DFT results

Within HSE06, NaLiZrSe3 (C2/m) is found to have a calculated band gap of 1.90 eV.
AgAu2Cu2 (C2/m, No. 12) was studied in rev-vdW-DF2, where its calculated band gap equals 0.00 eV.
BaNb2O6 (C2/m, No. 12) (lattice fixed to that of SrNb2O6) was studied in AM05, where its calculated band gap equals 3.13 eV. In experiments on unstrained BaNb2O6 (C2221), the band gap is 3.84 eV (powder, diffuse reflectance).
KScS2 (P-3m1) was studied in r2SCAN, where its calculated band gap equals 2.17 eV.
Within PBEsol, TaWRu3Co3 (P4mm, No. 99) is found to have a calculated band gap of 0.00 eV.
InAl3P2Sb2 (Cm) (+1% biaxial strain in the (001) plane) was studied in RS-DDH, where its calculated band gap equals 1.55 eV.
Within M11, ZnAs2 (I4_122, No. 98) is found to have a calculated band gap of 5.66 eV. When ZnAs2 (monoclinic, P21/c) is measured, the band gap is 1.05 eV (exciton optical spectroscopy).
Sr2AlVO6 (Fm-3m, No. 225) was studied in HSE06, where its calculated band gap equals 2.60 eV.